Calculated properties

With r2SCANh, we obtain for AlTe8Se7O32 (No. 1) a volume per atom of 16 Å³/atom.
With DFT (r2SCAN), we obtain for Co2AlSi2 (P-3m1) a volume per atom of 12 Å³/atom.
With DFT (PBEsol), we obtain for LaIr2Ga2 (No. 129) a volume per atom of 19 Å³/atom.
Calculations on KTa(PO4)2 (No. 12) with r2SCAN+rVV10 yield a volume per atom of 14 Å³/atom.
With DFT (r2SCAN), we obtain for Zn2Sn2As3P (C2) a volume per atom of 25 Å³/atom.
With DFT (r2SCAN), we obtain for Ta5Ge3 (No. 193) a volume per atom of 17 Å³/atom.
With DFT (r2SCAN), we obtain for HfZr2C3 (No. 164) a volume per atom of 13 Å³/atom.
Measurements on AgAsO3 (Pca21) find a volume of 13.57 Å³/atom (diffraction). Calculations on AgAsO3 (No. 2) with DFT (r2SCAN) yield a volume per atom of 15 Å³/atom.
Calculations on ordered ZnTe0.75Se0.25 (No. 215) with DFT (r2SCAN) yield a volume per atom of 27 Å³/atom.
With optB86b-vdW, we obtain for As2Te2S (R-3m) a volume per atom of 26 Å³/atom.
Calculations on ZnInGaO4 (No. 160) with DFT (r2SCAN) yield a volume per atom of 12 Å³/atom.
With hybrid DFT (HSE06), we obtain for ordered ZnSiAs1.5P0.5 (No. 5) a volume per atom of 21 Å³/atom.